We ran MACE-MPA-0 (machine-learned potential) on hexagonal YNi$_3$Si$_2$ [P6/mmm, #191] and found that its volume is 14.1 Å³/atom.
We ran r2SCAN on tetragonal TiWRu$_3$Co$_3$ [P-4m2, #115] (+1% biaxial strain in the (100) plane) and found that its volume is 12.8 Å³/atom.
When G-phase MnAl$_{12}$ (-1.5% biaxial strain in the (001) plane) is calculated with r2SCAN, the volume is 15.3 Å³/atom.
Experimentally, C10H12N2O8S2 (P-1) at ambient pressure has a volume of 10.53 Å³/atom (diffraction). We ran HSE06+D3(BJ) on triclinic C$_{10}$H$_{12}$N$_2$O$_8$S$_2$ [P-1, #2] (at 0.5 GPa) and found that its volume is 10.0 Å³/atom.
As measured, C14H8ClNO2 (P212121) at ambient pressure has a volume of 10.99 Å³/atom (294 K, diffraction). We ran r2SCAN+D4 on orthorhombic C$_{14}$H$_8$ClNO$_2$ [P2$_1$2$_1$2$_1$, #19] (at 3 GPa) and found that its volume is 9.0 Å³/atom.
We ran MS2 on tetragonal AgInSiSe$_4$ [I-4, #82] and found that its volume is 25.6 Å³/atom.
When hexagonal Y$_3$IrAl$_3$SnGe [P-6, #174] (-0.75% uniaxial strain along [11-20]) is calculated with PBEsol, the volume is 20.2 Å³/atom.
When trigonal KSc$_2$I$_6$ [P-31m, #162] is calculated with r2SCAN, the volume is 42.4 Å³/atom.